How well do first-principles methods describe LaFeGe3 (I4mm)?

Lattice constant a
- calculated, r2SCAN meta-GGA: 4.34 Å
- calculated, DFT (PBEsol): 4.303 Å
- expt.: 4.368 Å (single crystal, 300 K, single-crystal X-ray diffraction)

Volume
- calculated, rev-vdW-DF2: 19.5 Å³/atom
- calculated, mBEEF: 18.22 Å³/atom
- calculated, r2SCAN meta-GGA: 19.23 Å³/atom
- calculated, r²SCAN+SOC: 18.77 Å³/atom
- calculated, SevenNet-0 (machine-learned potential): 19.13 Å³/atom
- calculated, r²SCAN+rVV10: 18.56 Å³/atom
- calculated, DFT (PBE): 19.09 Å³/atom
- calculated, rSCAN: 18.73 Å³/atom
- calculated, DFT (PBEsol): 18.28 Å³/atom
- calculated, MS0: 18.25 Å³/atom
- calculated, DFT-LDA: 17.82 Å³/atom
- calculated, PET-OMat-S (machine-learned potential): 19.14 Å³/atom
- calculated, HSE06 hybrid DFT: 18.51 Å³/atom
- calculated, optB88-vdW: 19.4 Å³/atom
- expt.: 19.01 Å³/atom (295 K, diffraction)

Debye temperature
- calculated, r2SCAN meta-GGA: 332 K
- expt.: 298 K (polycrystal, calorimetric, adiabatic heat-pulse calorimetry)

Lattice constant c
- calculated, r2SCAN meta-GGA: 9.964 Å
- calculated, DFT (PBEsol): 9.876 Å
- expt.: 9.985 Å (powder X-ray diffraction)